Simulation summary

formula  symmetry  system  method  remark  result  experimental value
MgZn₃Ge₄As₈  P1, No. 1  -  PET-OMat-S (machine-learned potential)  -  formation enthalpy -0.2 eV/atom  -
KCaBr3  Cmcm  -0.75% biaxial strain in the (001) plane  DFT-PBEsol  -  strain energy Es 0.398 meV/atom; direction-averaged in-plane stress σip (positive for tension) -0.275 GPa  -
In2Al2N3As  Cm  -  DFT (r2SCAN)  -  near-Fermi-level density of states (DOS, window half-width ≈ 0.2 eV) 0.049 states/eV per atom  -
CaMoN₂  P6₃/mmc, No. 194  -  DFT (r2SCAN)  -  cell volume per atom 11 Å^3/atom  -
ordered GaP₀.₈Sb₀.₂  R3m, No. 160  P = 4.5 GPa  DFT-PBEsol  -  lowest optical phonon frequency at Γ (imaginary shown as negative) 35.76 cm⁻¹  -
HfZrGe2As2  P4mm  -  DFT (r2SCAN)  -  near-Fermi-level density of states (DOS, window half-width ≈ 0.2 eV) 0.321 states/eV per atom; Hill-averaged shear modulus GH 73.15 GPa; Young's modulus E in the Hill approximation 182.1 GPa; stiffness matrix element C11 231.8 GPa; stiffness matrix element C12 65.11 GPa; stiffness matrix element C13 60.30 GPa  -
Ba3Mg2As4  C2/m  at 6 GPa  DFT (r2SCAN)  -  lowest optical phonon frequency at Γ (imaginary shown as negative) 67.90 cm⁻¹  -
K2Na2TiTe4  C222  +2% biaxial strain in the (100) plane  hybrid DFT (HSE06)  without LO-TO splitting  highest Γ-point phonon frequency 292 cm⁻¹  -
Re4S4Te3Se  R3m  +1% biaxial strain in the (0001) plane  DFT (r2SCAN)  without LO-TO splitting  highest Γ-point phonon frequency 456 cm⁻¹  -
lutetium(III) sulfide  P2₁/m, No. 11  -  vdW-DF2  -  computed Eg 2.1 eV  Lu2S3 (R-3c): band gap 3.2 eV
ScGa₃Al₂  P-3m1, No. 164  same cell size and shape as YGa₃Al₂  hybrid DFT (HSE06)  -  near-Fermi-level density of states (DOS, window half-width ≈ 0.2 eV) 0.210 states/eV per atom  -
NaSrZnBi  F-43m, No. 216  -  hybrid DFT (HSE06)  -  computed minimum direct band gap 0.408 eV; directionally averaged hole effective mass (harmonic mean) 0.201 mₑ  -
GaAl2BAs4  P3m1  -  r²SCAN-L  doubtful: the gap is so narrow that the bands may be inverted  electron effective mass m* 0.09 mₑ  -
RbIrS₂  R3m, No. 160  -  DFT (r2SCAN)  -  crystal density 6.663 g/cm3; mean nearest-neighbour (NN) spacing 2.615 Å; a 3.720 Å; unit-cell parameter c 21.32 Å; mean distance d_avg of the 16 nearest atoms from the Rb site 3.607 Å  -
NbIrTiAl  F-43m, No. 216  -  DFT (r2SCAN)  not the ground state  crystal density 9.476 g/cm3; mean nearest-neighbour (NN) spacing 2.736 Å; a 6.319 Å; mean distance d_avg of the 8 nearest atoms from the Ti site 2.736 Å  -
layered perovskite Rb₂MgF₄  -  ε_[100] = +3%, uniaxial  DFT (LDA)  -  cell volume per atom 15 Å^3/atom  -
BeZnS₂  Pmc2₁, No. 26  -  PET-OMAD-S+D3(BJ) (machine-learned potential)  -  Hill-averaged shear modulus GH 45.27 GPa; Young's modulus E in the Hill approximation 116.0 GPa; νH 0.282; longitudinal wave speed cL in a polycrystal 6.455 km s⁻¹; vt (polycrystal) 3.559 km s⁻¹; elastic Debye temperature θD 467.8 K  -
ScZr3O  Pm-3m  -  SOGGA11  -  lowest optical phonon frequency at Γ (imaginary shown as negative) 125.2 cm⁻¹  -
Cs₂TlVSe₄  I-42m, No. 121  ε_[110] = -0.75%, uniaxial  hybrid DFT (HSE06)  -  lowest optical phonon frequency at Γ (imaginary shown as negative) 28.66 cm⁻¹  -
AgCuGa2Te3S  Cm  -  BEEF-vdW  -  lowest optical phonon frequency at Γ (imaginary shown as negative) 37.91 cm⁻¹  -
ScAl₂N₃  P-6m2, No. 187  ε_[1-100] = +1.5%, uniaxial  WC  -  computed Eg 2.3 eV  -
BaAg2Zn  R-3m  -  DFT (r2SCAN)  -  e-ph resistivity at 300 K (I ∥ ab) 17.43 μΩ·cm; c-axis electron-phonon resistivity at 300 K 60.34 μΩ·cm; λep 0.497; electronic MFP λe (T = 300 K) 7.054 nm  -
Au₇Zn  Fm-3m, No. 225  -  DFT-PBEsol  -  near-Fermi-level density of states (DOS, window half-width ≈ 0.2 eV) 0.316 states/eV per atom  -
Au2SbAsS4  P1  -  hybrid DFT (HSE06)  -  computed Eg 1.4 eV  -
NbMoSe₂Te₂  P3m1, No. 156  -  hybrid DFT (HSE06)  -  computed Eg 0.0 eV  -
Au₂HgGeTe₄  I-42m, No. 121  ε_[100] = -0.5%, uniaxial  DFT (r2SCAN)  -  unit-cell parameter c 12.43 Å; crystal density 7.721 g/cm3; mean nearest-neighbour (NN) spacing 2.699 Å; minimum first-shell coordination distance d_min of Te 2.656 Å; longest Te–X distance (X = first-shell neighbor) 2.878 Å; average transverse strain 0.210 %  -
GaAl3N4  P3m1  at 15 GPa  DFT-PBEsol  without LO-TO splitting  highest Γ-point phonon frequency 865 cm⁻¹  -
TiIrZn₂  F-43m, No. 216  -  DFT (r2SCAN)  -  formation enthalpy -0.5 eV/atom  -
PdPtNiSi₃  R3m, No. 160  -  DFT-PBEsol  -  lowest optical phonon frequency at Γ (imaginary shown as negative) 83.74 cm⁻¹  -
AgCd₂GaS₄  I-42m, No. 121  -  PET-OMat-S (machine-learned potential)  -  formation enthalpy -0.6 eV/atom  -
NaAgF₆  R-3, No. 148  ε_[1-100] = -1%, uniaxial  SevenNet-l3i5 (machine-learned potential)  -  cell volume per atom 15 Å^3/atom  -
Au₃Rh  Pm-3m, No. 221  -  DFT (LDA)  doubtful  near-Fermi-level density of states (DOS, window half-width ≈ 0.2 eV) 0.946 states/eV per atom  -